Calculated properties

According to HSE, LaTa2NbN6 [Pnma] has a net magnetic moment μ of 0.0 μ_B/atom. According to GGA-PBEsol, CaCO3 [P21/c] has a computed electronic band gap of 5.6 eV. According to LAK, Ba4SiP4 [#114] has a theoretical density of 3.92 g/cm^3 and a formation energy ΔE_cp relative to the most competing phases of 195 meV atom⁻¹. According to r²SCAN, Be6Al2O9 [#162] has a theoretical density of 3.28 g/cm^3, a formation energy ΔE_cp relative to the most competing phases of 61 meV atom⁻¹ and a cohesion energy of 6.29 eV/atom. At the r2SCAN+U+rVV10 level, BiCoMn2O6 [Pbcm] shows a formation energy from the elements of -1.6 eV/atom. At the r2SCAN+rVV10 level, Na3Cd4VS8 [#81] shows an atomic volume of 25 Å3/atom. According to r2SCAN+rVV10, In8P6S3 [#44] has a bulk elastic modulus of 52 GPa. Experiment gives Cu2GeO4 (I41/amd) an ordered moment of 0.89 μB (for Cu, 2 K, neutron powder diffraction). At the r2SCAN+U level, spinel Cu2GeO4 [I41/amd] shows a site magnetic moment (max.) of 0.71 μ_B, a magnetization of 0.00 T and a magnetic energy difference ΔE = E_other − E_FM (lowest-energy other order) of -13 meV per magnetic atom. According to r²SCAN, Cu4MgO3 [#115] has a site magnetic moment (max.) of 0.56 μ_B, a magnetization of 0.00 T, an abs((N_↑ − N_↓)/(N_↑ + N_↓)) at E_F of 0.00 % and a magnetic energy difference ΔE = E_other − E_FM (lowest-energy other order) of -32 meV per magnetic atom. At the r²SCAN level, MoCr3C2 [#164] shows a shear modulus G of 125 GPa and a Young's modulus of elasticity of 297 GPa. According to r²SCAN, Ca2RhSi [#11] has a formation energy from the elements of -0.6 eV/atom. In the lab, As2Te3 (C2/m) shows a formation enthalpy of -37.7 kJ/mol, or -0.0781 eV/atom (monoclinic, 298.15 K). According to HSE, α-As2Te3 [C2/m] has a formation energy from the elements of 0.0 eV/atom. At the r²SCAN level, Mn6AlGe [P4/mmm] shows a r²SCAN-calculated μ_0M_s of 0.34 T. At the GGA-PBEsol level, Ni3Pd5Cu4 [#123] shows a formation energy from the elements of 0.0 eV/atom. At the r2SCAN+rVV10 level, AuNbSbTe4 [C2/m] shows a net magnetic moment μ of 0.0 μ_B/atom. At the r2SCAN+rVV10 level, LiGeSe [#164] shows a shear modulus G of 18 GPa and a Young's modulus of elasticity of 46 GPa. At the DD-r2SCANH with spin-orbit coupling level, Ge3N4 [P-43m] shows a computed electronic band gap of 3.7 eV. According to r²SCAN, the NiPd4 (01-11) surface [#164] has a surface energy σ of 1.6 J m⁻². At the r2SCAN+U level, the Mg2VO3 (130) surface [#72] shows a surface energy σ of 1.5 J m⁻². According to r²SCAN, V8GaC4 [#12] has a computed electronic band gap of 0.0 eV. At the r²SCAN level, ZrTa2Zn [#129] shows a net magnetic moment μ of 0.0 μ_B/atom. According to r²SCAN, ThCo [I41/amd] has a shear modulus G of 19 GPa and a Young's modulus of elasticity of 54 GPa. At the HSE level, Cs2AuBi [#11] shows a computed electronic band gap of 1.1 eV. According to r²SCAN, Ba2MoN2 [Cmcm] (remark: the magnetic order is undecided) has a net magnetic moment μ of 0.0 μ_B/atom.